First-principles data

Calculations on carbon-site fluorine (F_C) in tetragonal YC2 (1 out of 16) with HSE yield a substitutional energy of -2.3 eV.
Calculations on the (110) surface of CdTe (space group P42/mnm) (8.4 Å film) with r²SCAN yield a mean nearest-neighbour (NN) spacing of 2.721 angstrom, a slab thickness between the outermost nuclei of 7.418 angstrom and a shortest interatomic distance of 2.692 angstrom.
With GGA-PBEsol, we obtain for the (100) surface of Ta4Mo (space group I4/m) (10.9 Å film) a work function of 4.1 eV.
Calculations on 6R-TaS2 with optB88-vdW yield a density of states within about 0.4 eV of the Fermi energy of 0.526 states/eV per atom.
With r²SCAN, we obtain for a (101) film of CuInSn (about 11 Å thick ({111} on the underlying cubic axes), with Au for the outermost In) a work function of 4.6 eV.
With GGA-PBEsol, we obtain for η-Ta2N3 (space group Pnma) an E_form of -1.2 eV per atom.
With r²SCAN, we obtain for monoclinic Mg2Co3O8 (space group C2/m) a density of 4.691 g cm⁻³, a mean nearest-neighbour (NN) spacing of 1.872 angstrom, an a of 10.00 angstrom, a unit cell dimension b of 5.593 angstrom, a lattice parameter c of 4.749 angstrom and a conventional unit-cell parameter β of 109.6 degrees.
With HSE, we obtain for selenium-site arsenic (As_Se) (next to 1 Mn and 2 Pt) in a sheet of MnPt2Se6 (1 out of 18) (remark: doubtful: the moment doesn't fit the electron count, so bands are partly filled on this k-mesh) a computed width of the largest electronic gap close to EF of 0.383 eV, a computed energy gap between occupied and unoccupied states of 0.000 eV, a net spin magnetisation per cell of 8.5 μ_B and a maximum local spin moment of 3.772 μ_B.
Calculations on rhombohedral Zr2NiIr3 (space group R-3m) with GGA-PBEsol yield a computed bandgap energy of 0.0 eV.
Calculations on the (100) surface of EuZn2Sn2 (space group P4/nmm) (6.8 Å film) with HSE yield a magnetization M of 1.4 μ_B/atom.
With DD-RSH-CAM, we obtain for neutral interstitial hydrogen (H_i) in rhombohedral Sr2SnI6 (space group R-3m) (supercell of 36 atoms) a computed width of the largest electronic gap close to EF of 2.574 eV, a computed energy gap between occupied and unoccupied states of 2.574 eV, a net spin magnetisation per cell of 1 μ_B and a maximum local spin moment of 0.490 μ_B.
Calculations on orthorhombic YNiGe (space group Pnma) with r²SCAN yield an a of 6.931 angstrom, a unit cell dimension b of 4.209 angstrom and a lattice parameter c of 7.251 angstrom. Measurements on it find a = 6.9, b = 4.203, c = 7.287 Å (Guinier powder X-ray diffraction, on the paper's own axes).
Calculations on neutral palladium on the rhodium site (Pd_Rh) in trigonal Rh2Pd7 (space group P-31m) (supercell of 27 atoms) with r²SCAN yield an average outward displacement of the defect's nearest neighbors of 0.014 angstrom and a max. displacement of host atoms of 0.046 angstrom.
With r²SCAN, we obtain for orthorhombic La4Zn4SiGe3 (space group Imm2) a volume per atom of 23 Å³/atom.
Calculations on orthorhombic Cd2SnO4 (010) (thickness t = 9.9 Å) with LDA yield an ionization energy of 6.2 eV.
With GGA-PBEsol, we obtain for Fe substituting for Ir in V6IrNi (space group Pm-3) (1 in 4) a substitutional energy of 1.1 eV.
With GGA-PBEsol, we obtain for S substituting for O in BaRhSbO6 (space group P312) (5.56% S) a net spin magnetisation per cell of 6 μ_B and a maximum local spin moment of 0.926 μ_B.
With r²SCAN, we obtain for tetragonal AuCuIn4 (space group P4/mmm) a computed bandgap energy of 0.0 eV.
With HSE, we obtain for a neutral vacant sulfur site (Va_S) in orthorhombic RbAuCdS2 (space group Pcca) (supercell of 40 atoms) an average outward displacement of the defect's nearest neighbors of -0.241 angstrom and a max. displacement of host atoms of 0.469 angstrom.
With rev-vdW-DF2, we obtain for a (100) film of PtSi (about 8 Å thick) a density of states within about 0.2 eV of the Fermi energy of 0.362 states/eV per atom.
Calculations on orthorhombic Pb3TeO4I2 (010) (space group Amm2) (thickness t = 11.4 Å) with SCAN+rVV10 (remark: doubtful: it includes the strain energy of another functional's geometry) yield a surface energy per unit area of 0.6 J/m².
Calculations on NbB3 (space group C2/c) with WC (remark: doubtful: it includes the strain energy of another functional's geometry) yield an E_form of -0.5 eV per atom.
Calculations on copper-site lithium (Li_Cu) (site 5 of 5) in monoclinic AgCu7 (space group P2/m) (1 out of 28) with GGA-PBEsol yield a substitutional energy of -0.2 eV.
Calculations on oxygen-site phosphorus (P_O) in scrutinyite (PbO2) (1 out of 16) with r²SCAN yield a substitutional energy of 2.0 eV.